Simulation summary

compound	symmetry	system	functional	remark	volume [Å³/atom]	measured
Sr2ZrHfO6	P21/c	-	r2SCAN meta-GGA	-	14	-
FeNbF6	Fm-3m	pressurized to 3 GPa	GGA-PBEsol	-	15	FeNbF6 (R-3) at ambient pressure: volume 14.92 Å³/atom (diffraction)
MnFeCo4Ga2	R3m	under biaxial strain of +3.6% in the (11-20) plane	MACE-MPA-0 (machine-learned potential)	-	12	-
RhCo3P	Pm-3m	-	SCAN+rVV10	-	13	-
ZrGa3	I4/mmm	-	HSE06 hybrid DFT	-	17	volume 17.21 Å³/atom (diffraction)
HfZr4Ag	P4/mmm	-	DFT-LDA	-	20	-
SrTiSb	I4/mmm	-	SevenNet-l3i5 (machine-learned potential)	doubtful: it relaxed to a cell whose proportions differ from the given one's by over 8%	30	-
Fe6Al2N	P4/mmm	-	GGA-PBEsol	-	11	-
Pd5Ag4	C2/m	-	GGA-PBEsol	-	15	-
cubic Ag2MoO4	-	-	PET-OMAD-S (machine-learned potential)	-	14	volume 14.45 Å³/atom (298 K, diffraction)
Hf3Zr2TiCu6	Cmm2	-	r2SCAN meta-GGA	-	16	-
CS14	R-3m	-	r2SCAN+D3(BJ)	-	26	volume 25.30 Å³/atom (diffraction)
AlB4NSb4	R3m	pressurized to 5 GPa	r2SCAN meta-GGA	-	17	-
C2HgN2Se2	C2/m	-	rev-vdW-DF2	-	22	-
Zn3SnSi2O8	C2/m	-	r2SCAN meta-GGA	-	13	-
Y3ScBi4O12	Pm	-	r2SCAN meta-GGA	-	15	-
Fe6InSb	P4/mmm	under biaxial strain of +2.4% in the (001) plane	GGA-PBEsol	-	13	-
MgCd3SeTe3	R3m	-	r2SCAN meta-GGA	-	33	-
Fe5Ge	P-3m1	under biaxial strain of -0.5% in the (11-20) plane	PET-OMat-S (machine-learned potential)	-	12	-
hcp Ni	P63/mmc	+3% uniaxial strain along [0001]	GGA-PBEsol	-	11	unstrained Ni (Fm-3m): volume 10.94 Å³/atom (293 K, diffraction)
ordered Hg0.75Zn0.25Te	Amm2	-	r2SCAN meta-GGA	-	34	-
Ti4Al2CN	P-31m	pressurized to 20 GPa	r2SCAN meta-GGA	-	12	-
MoSn4	I-42m	-	PET-OMat-S (machine-learned potential)	-	25	-
rocksalt AlN	-	[110] axis strained uniaxially by -2%	GGA-PBEsol	-	8	unstrained AlN (P63mc): volume 10.43 Å³/atom (diffraction)
Mg2Hg2S3Se	R-3m	-	GGA-PBEsol	-	20	-
CuGa2PS2	I-4m2	[001] axis strained uniaxially by +4.5%	r2SCAN meta-GGA	-	19	-
Hf2ZrVN4	Pmmm	pressurized to 3 GPa	HSE06 hybrid DFT	-	11	-
Ta2AlC MAX phase	P63/mmc	at 15 GPa	r2SCAN+SOC	-	13	-
Ni2Ag2Sn3	Amm2	-	GGA-PBEsol	-	19	-
Mg5In	Amm2	-	r2SCAN+SOC	-	23	-
β-BeO	-	under biaxial strain of +3% in the (100) plane	r2SCAN meta-GGA	-	7	unstrained BeO (P42/mnm): volume 6.97 Å³/atom (diffraction)
NaMg2AlSeS3	Cm	under biaxial strain of -2% in the (010) plane	GGA-PBEsol	-	23	-